Computed values

compound; space group; functional; remark; result; measured
Al₃CuIr₂Zr₃; P6̄2m; DFT (r2SCAN); -; average volume per atom 17.1 Å³ per atom; -
In₂PtLa; Cmcm; DFT (r2SCAN); -; density of states at the Fermi level 0.67 per eV per atom; -
Ga₂InCa₂; C2/m; DFT (r2SCAN); -; "energy width ΔE of the hyperbolic window 0.00 eV; interband ε2 averaged over 800–2500 nm 24"; -
Tl2HfBr4F2; C2/m; r2SCAN with spin–orbit coupling; -; "spin splitting of the valence band 0.00 meV; spin-splitting coefficient αVB 0.00 eV Å; CB spin splitting 0.00 meV; spin-splitting coefficient α for conduction electrons 0.00 eV Å"; -
Hf2Co2Ga; Immm; DFT (r2SCAN); -; "imaginary part of the interband dielectric function at 0.5 eV 47; imaginary part of the interband dielectric function at 0.75 eV 48; imaginary part of the interband dielectric function at 1 eV 38; imaginary part of the interband dielectric function at 1.25 eV 30; imaginary part of the interband dielectric function at 1.5 eV 26; imaginary part of the interband dielectric function at 2 eV 19"; -
PtC₁₀N₂H₁₀Cl₄; C2/m; r2SCAN+rVV10; -; average volume per atom 11.3 Å³ per atom; volume 11.74 Å³/atom (173 K, diffraction)
Rb₂GeCl₆; Fm3̄m; r2SCAN+rVV10 shifted to the HSE06 gap; -; "optical absorption edge at 10 μm⁻¹ (direct transitions only) 4.66 eV; α at 589 nm (direct transitions only) 0.00 per μm; theoretical maximum power conversion efficiency of a 0.5 μm thick solar cell from direct absorption 0.2 %"; -
Ga₉Fe₂; P2₁/c; DFT (r2SCAN); -; "mean Bader atomic volume of iron 13.1 Å3; mean Bader atomic volume of gallium 16.3 Å3"; -
Zn₂La₂Ca; P4/mbm; DFT (r2SCAN); -; average volume per atom 29.4 Å³ per atom; -
Co₉Zr₂Y; R3̄m; DFT (r2SCAN); -; "resistivity–mean free path product along the worst axis 17.2 ×10⁻¹⁶ Ω m²; transport spin polarization Pt 57 %"; -
Zn₄HfBa; P6/mmm; DFT (r2SCAN); -; "reflectance (λ = 450 nm) 49 %; reflectance (λ = 550 nm) 50 %; reflectance (λ = 633 nm) 48 %; reflectance (λ = 650 nm) 48 %"; -
α-AlLuB₄; -; DFT (r2SCAN); metallic, and in good metals electrons carry most of the heat; "Pugh's ductility index (B/G) 1.17; longitudinal sound velocity vL 7.60 km/s; transverse speed of sound 4.80 km/s; Debye-averaged speed of sound 5.28 km/s; Debye temperature 736 K; minimum lattice thermal conductivity 2.1 W m-1 K-1"; -
cristobalite-type PON; I2₁2₁2₁; DFT (r2SCAN); -; "electron effective mass for density of states calculations 0.77 m₀; conduction band effective density of states Nc at room temperature 1.7e+19 cm⁻³; splitting between the lowest and second-lowest conduction bands 0.20 eV; effective mass (holes) 2.2 m₀; mdh* 2.2 m₀; valence-band effective DOS at room temperature 8.1e+19 cm⁻³"; -
NpIn₂Br₆; P2₁/c; r2SCAN+U; -; net magnetic moment μ 0.33 μB/atom; -
BaAg2ZrF8; P2/m; DFT (r2SCAN); -; "mean Bader atomic volume of silver 20.6 Å3; mean Bader atomic volume of barium 24.4 Å3; mean Bader atomic volume of zirconium 9.9 Å3; mean Bader atomic volume of fluorine 14.7 Å3"; -
TiSrRbF₆; Imma; r2SCAN+U; -; average volume per atom 17.1 Å³ per atom; -
CaNiO3; R-3c; r2SCAN+U; -; "imaginary part of the interband dielectric function at 3 eV 5.4; imaginary part of the interband dielectric function at 5 eV 1.4"; -
AgMnTe3; C2/c; r2SCAN+rVV10; -; "electric field gradient (EFG) Vzz at silver nuclei 8.05 ×10²¹ V/m²; EFG asymmetry parameter η at the Ag site 0.99"; -
Na3LiCuTeO6; C2; DFT (r2SCAN); -; "energy above the ground-state hull 16 meV/atom; cohesive energy 3.92 eV atom⁻¹; theoretical density 4.59 g cm⁻³; formation energy with SOC -1.579 eV atom⁻¹"; -
Zn₄Ni₂La₃; C2/m; DFT (r2SCAN); -; "energy width ΔE of the hyperbolic window 0.00 eV; interband ε2 averaged over 800–2500 nm 46"; -
Ni₅CrP; P4/mmm; DFT (r2SCAN); -; "nearest-neighbour Ni–P distance 2.21 Å; nearest-neighbour Cr–Ni distance 2.52 Å"; -
ScNa₂SbS₄; Imma; DFT (r2SCAN); -; "mean Bader atomic volume of sodium 9.1 Å3; mean Bader atomic volume of scandium 10.5 Å3; mean Bader atomic volume of antimony 19.6 Å3; mean Bader atomic volume of sulfur 30.5 Å3"; -
Ga₂TeSeS; Cc; r2SCAN+rVV10 shifted to the HSE06 gap; -; "static refractive index n(0) 2.63; ion-clamped dielectric constant 6.89; index of refraction n for 589 nm light 2.85; long-wavelength refractive-index anisotropy 0.064; 589 nm birefringence 0.098; optical absorption edge at 1 μm⁻¹ (direct transitions only) 2.70 eV"; -
Cs5RbZnCoO5; Cm; hybrid DFT (HSE06); -; calculated min. direct gap 2.63 eV; -
SnTeO₄; Pnc2; DFT (r2SCAN); -; average volume per atom 13.3 Å³ per atom; -
Al₃InLa₂; Fmmm; DFT (r2SCAN); -; resistivity–mean free path product along the worst axis 29.0 ×10⁻¹⁶ Ω m²; -
AuAgCu; P2₁/m; DFT (r2SCAN); -; "imaginary part of the interband dielectric function at 3 eV 6.6; imaginary part of the interband dielectric function at 5 eV 4.4"; -
AgCoInF6; P-31c; r2SCAN+U; -; formation energy -2.27 eV atom⁻¹; -
AmBeKF₆; P2₁/m; DFT (r2SCAN); -; formation energy -3.66 eV atom⁻¹; -
HfBa₂F₈; Pnma; hybrid DFT (HSE06); -; calculated band gap 9.24 eV; -
AlZrMg; P6̄2m; DFT (r2SCAN); -; "abs. cross section per particle volume (small sphere in water, 400–700 nm) 16 μm²/μm³; abs. cross section per particle volume (small sphere in water, 700–1350 nm) 4.6 μm²/μm³"; -
PdBaO₃; P6₃mc; r2SCAN shifted to the HSE06 gap; -; "refractive index perpendicular to the c axis at 589 nm 2.30; refractive index nc at 589 nm 2.62"; -